r²SCAN gives HfZr3S8 (space group Cmmm) (remark: doubtful: the cells may differ in a second way, such as a distortion that only some of them made, so their differences needn't come from the stated change) an a of 8.531 angstrom and a cell parameter along the c axis of 4.551 angstrom.
In experiments on ZnGeN2 (Pna21), a = 5.45 Å (powder, neutron diffraction, on the paper's own axes). GGA-PBE predicts that orthorhombic ZnGeN2 (ε_biax = +0.5% in the (001) plane) has an a of 5.546 angstrom, a length of lattice vector b of 6.532 angstrom, a cell parameter along the c axis of 5.241 angstrom, a crystal density of 5.808 g/cc, a mean nearest-neighbour distance of 1.930 angstrom and a minimum distance from N to its nearest neighbors of 1.885 angstrom.